Task: estimate the r²SCAN result for RhNi2Al3 [P4/mmm].
Answer: V/N 12.3 Å³ per atom

Q: What does vdW-DF3-opt1 give for tetragonal TiTa₃ intermetallic [P4/mmm]?
A: The V/N is 17.3 Å³ per atom.

Task: estimate the optB86b-vdW result for orthorhombic RuPt₂ intermetallic [Immm].
Answer: V/N 14.7 Å³ per atom

Task: estimate the HISS result for tetragonal IrAgCu₂ intermetallic [P4/mmm].
Answer: V/N 13.8 Å³ per atom

Q: What does r²SCAN give for tetragonal cesium cadmium oxide Cs₂CdO₂ [I4/mmm]?
A: The V/N is 28.6 Å³ per atom.

Task: estimate the SevenNet-l3i5+D3(BJ) (machine-learned potential) result for orthorhombic ordered Rb₀.₆K₀.₄I [Immm].
Answer: V/N 45.1 Å³ per atom

Q: What does rev-vdW-DF2 give for trigonal GeInSbSe [P3m1]?
A: The V/N is 29.6 Å³ per atom.

Task: estimate the r²SCAN result for tetragonal barium antimonide Ba₂Sb [I4/mmm] (-1% strain applied along the [110] axis).
Answer: V/N 43.3 Å³ per atom

Task: estimate the rVV10 result for Si2Te3 [R-3m].
Answer: V/N 27.2 Å³ per atom

Task: estimate the r²SCAN+rVV10 result for tetragonal Fe₇Ga intermetallic [I4/mmm].
Answer: V/N 11.8 Å³ per atom

Q: What does r²SCAN+D3(BJ) give for Ga2AlP2As [P3m1]?
A: The V/N is 21.1 Å³ per atom.

Task: estimate the HISS+SOC result for W2Mo2Si7Ge [I4mm] (at 3 GPa).
Answer: V/N 13.2 Å³ per atom

Q: What does HSE give for rhombohedral Ba₂CoGa intermetallic [R3m]?
A: The V/N is 35.7 Å³ per atom.

Task: estimate the LDA result for tetragonal MgZr₆Al intermetallic [P4/mmm].
Answer: V/N 20.4 Å³ per atom

Q: What does r²SCAN give for cubic potassium tantalum oxide KTaO₃ [Pm-3m] (initial symmetry P4mm) (remark: doubtful: the cell's symmetry or starting geometry may have kept it from a lower structure)?
A: The V/N is 12.7 Å³ per atom.
In experiments on it, the volume is 12.69 Å³/atom (298 K, diffraction).

Q: What does r²SCAN give for trigonal TiRu₂CN₂ [P-3m1]?
A: The V/N is 9.9 Å³ per atom.